Simulation summary

HSE06 with spin–orbit coupling predicts that In0.4375Al0.5625As0.25Sb0.75/AlxGa1−xSb (x = 0.75), pseudomorphic on InP0.5625Sb0.4375(001) has a conduction-band edge of Al0.75Ga0.25Sb above that of In0.4375Al0.5625As0.25Sb0.75 of 0.334 eV, a valence-band edge of In0.4375Al0.5625As0.25Sb0.75 above that of Al0.75Ga0.25Sb of 0.00298 eV, a calculated band gap E_g of In0.4375Al0.5625As0.25Sb0.75 of 1.06 eV and a calculated band gap E_g of Al0.75Ga0.25Sb of 1.40 eV.
r²SCAN+rVV10 with HSE06 band edges gives a cubic titanium nitride (100)/PbFCl-type lanthanum fluorosulfide (001) Schottky contact (remark: this method failed a lab check: a barrier's change between two metals on one substrate) an n-type Schottky barrier of -0.344 eV and a p-type Schottky barrier of 2.70 eV.
r²SCAN+rVV10 predicts that delafossite PtCoO2(0001) on a rhombohedral Ba3As2O8(0001) substrate (remark: this method failed a lab check: work of separation) has a work of separation per unit area of 1.16 J/m^2.
r2SCAN gives monoclinic Y6CN2 (C2/m) a MCIA on ZnO(0001) (mismatch ≤ 2%) of 145 Å² and an epitaxial strain on ZnO(0001) (best simple match) of 9.1 %.
r²SCAN+rVV10 predicts that rhombohedral Ba2NF(0001) on a hexagonal neodymium oxide (0001) substrate has a work of separation per unit area of 1.02 J/m^2, a d_min (film–substrate) of 2.31 Å and an interfacial dipole of -0.148 eV.
r²SCAN+rVV10 gives cubic lead fluoride (111) on a cubic beryllium sulfide (111)B substrate, lattice match 2 a work of separation per unit area of 1.22 J/m^2, a d_min (film–substrate) of 1.56 Å and an interfacial dipole of -1.21 eV.
HSE06 with spin–orbit coupling predicts that Si1−xGex (x = 0.3125)/Si1−xGex (x = 0.59375), pseudomorphic on Si(001) has a conduction-band edge of Si0.40625Ge0.59375 above that of Si0.6875Ge0.3125 of 0.110 eV, a valence-band edge of Si0.6875Ge0.3125 above that of Si0.40625Ge0.59375 of -0.293 eV, a calculated band gap E_g of Si0.6875Ge0.3125 of 0.896 eV and a calculated band gap E_g of Si0.40625Ge0.59375 of 0.713 eV.
r²SCAN+rVV10 with HSE06 band edges gives a film of palladium(111) on gallium phosphate (01−12) an n-type Schottky barrier of 2.84 eV.
r²SCAN+rVV10 gives hexagonal chromium aluminum carbide (10-10) on a wurtz-stannite AgCd2GaS4(010) substrate a d_min (film–substrate) of 2.37 Å and an interfacial dipole of -0.514 eV.
r²SCAN+rVV10 with HSE06 band edges gives monolayer indium oxychloride stacked on monolayer molybdenum trioxide a conduction-band edge of InOCl above that of MoO3 of 2.08 eV.
HSE06 with spin–orbit coupling gives Si0.59375Ge0.28125Sn0.125/germanium, pseudomorphic on Si0.5Ge0.5(001) a conduction-band edge of Ge above that of Si0.59375Ge0.28125Sn0.125 of 0.290 eV, a valence-band edge of Si0.59375Ge0.28125Sn0.125 above that of Ge of -0.325 eV, a calculated band gap E_g of Si0.59375Ge0.28125Sn0.125 of 0.716 eV and a calculated band gap E_g of Ge of 0.681 eV.
r²SCAN+rVV10 with HSE06 band edges predicts that 1L-GeS contacted by zirconium carbide (100) (remark: the sheet didn't stay whole; this method failed a lab check: a barrier's change between two contacts, against spectra) has an n-type Schottky barrier of 1.32 eV and a p-type Schottky barrier of 1.07 eV.
HSE06 with spin–orbit coupling predicts that In0.0625Al0.9375Sb/In0.25Ga0.75As0.1875Sb0.8125 on In0.0625Al0.9375Sb(001) has a conduction-band edge of In0.25Ga0.75As0.1875Sb0.8125 above that of In0.0625Al0.9375Sb of -0.903 eV, a valence-band edge of In0.0625Al0.9375Sb above that of In0.25Ga0.75As0.1875Sb0.8125 of -0.395 eV, a calculated band gap E_g of In0.0625Al0.9375Sb of 1.52 eV and a calculated band gap E_g of In0.25Ga0.75As0.1875Sb0.8125 of 0.219 eV.
r²SCAN+rVV10 gives α-Ta(110) on a tetragonal Ba2ZnN2(001) substrate, lattice match 3 (remark: this method failed a lab check: work of separation) a work of separation per unit area of 2.24 J/m^2.
r²SCAN+rVV10 predicts that P6222 NbSi2(10-10) on I-42d CuGaSe2(110) has a d_min (film–substrate) of 2.38 Å and an interfacial dipole of -0.983 eV.
r²SCAN+rVV10 with HSE06 band edges predicts that 1L-MoSe2 contacted by molybdenum(100) (remark: the sheet didn't stay whole; this method failed a lab check: a barrier's change between two contacts, against spectra) has an n-type Schottky barrier of 0.799 eV and a p-type Schottky barrier of 1.01 eV.
r2SCAN predicts that orthorhombic RuSi2(110) (Cmce) has a surface formation energy of 1.60 J/m^2.
r²SCAN+rVV10 gives hexagonal rhenium(10-10) on a zinc-blende silver iodide (111)A substrate, lattice match 3 a d_min (film–substrate) of 2.76 Å and an interfacial dipole of -0.105 eV.
r²SCAN+rVV10 gives face-centered cubic platinum(100) on an orthorhombic Ir3Si4(100) substrate a work of separation per unit area of 5.05 J/m^2, a d_min (film–substrate) of 2.21 Å and a V_CPD of 1.25 eV.
r²SCAN+rVV10 predicts that Fm-3m Ag(110) on R-3m RbErS2(10-14), fit 3 (remark: this method failed a lab check: work of separation) has a work of separation per unit area of 0.695 J/m^2.
r²SCAN+rVV10 with HSE06 band edges gives trigonal calcium magnesium nitride (0001)/trigonal Ge2As2Te5(0001) a valence-band edge of CaMg2N2 above that of Ge2As2Te5 of -0.0513 eV and a conduction-band edge of CaMg2N2 above that of Ge2As2Te5 of 2.80 eV.
HSE06 predicts that orthorhombic Mg2PN3 (Cmc2_1) has a calculated E_gap of 5.06 eV. Experimentally, it has a band gap of 5.0 eV (powder, diffuse reflectance).
r²SCAN+rVV10 gives 1L-TiS3 contacted by silver(111) an ideal work of separation (unrelaxed) of 0.769 J/m^2, an interlayer spacing at the contact of 2.70 Å, a work function Φ of the contact of 4.55 eV and a vacuum level (VL) shift due to the added sheet of 0.376 eV.
r²SCAN+rVV10 gives body-centered cubic molybdenum(110) on a cubic SrN2O6(110) substrate (remark: this method failed a lab check: work of separation) a work of separation per unit area of 3.21 J/m^2.
r²SCAN+rVV10 with HSE06 band edges gives Fm-3m PrN(100) on P63mc AlN(11-20) (remark: 4f levels left out) a valence-band edge of PrN above that of AlN of 0.730 eV and a conduction-band edge of PrN above that of AlN of -4.50 eV.
r²SCAN+rVV10 predicts that orthorhombic Sr3GeO(100) on a cubic indium arsenide (110) substrate has a work of separation per unit area of 1.28 J/m^2, a d_min (film–substrate) of 2.57 Å and an interfacial dipole of -2.64 eV.
r²SCAN+rVV10 gives orthorhombic tungsten diphosphide (021) on a tetragonal magnesium hydride (110) substrate, lattice match 3 (remark: this method failed a lab check: work of separation) a work of separation per unit area of 0.905 J/m^2.
r²SCAN+rVV10 predicts that Fm-3m Ag(110) on R-3m Bi2Se3(0001) (remark: this method failed a lab check: work of separation) has a work of separation per unit area of 0.806 J/m^2.
r²SCAN+rVV10 with HSE06 band edges predicts that orthorhombic red lead (100)/cubic silicon(110), lattice match 3 has a valence-band edge of Pb3O4 above that of Si of -0.745 eV and a conduction-band edge of Pb3O4 above that of Si of -0.119 eV.
a dielectric-dependent hybrid with spin–orbit coupling gives LaxY1−xInO3 (x = 0.5)/lead zirconate, pseudomorphic on BiScO3(001) a valence-band edge of La0.5Y0.5InO3 above that of PbZrO3 of -0.629 eV, a calculated band gap E_g of La0.5Y0.5InO3 of 4.82 eV and a calculated band gap E_g of PbZrO3 of 3.34 eV.
r²SCAN+rVV10 gives cubic aluminum arsenide (111)B on a rhombohedral alumina(0001) substrate, lattice match 2 a work of separation per unit area of 1.91 J/m^2, a d_min (film–substrate) of 1.79 Å and an interfacial dipole of 0.854 eV.
r²SCAN+rVV10 with HSE06 band edges predicts that monolayer scandium oxybromide stacked on monolayer tin disulfide has a conduction-band edge of ScOBr above that of SnS2 of 1.65 eV.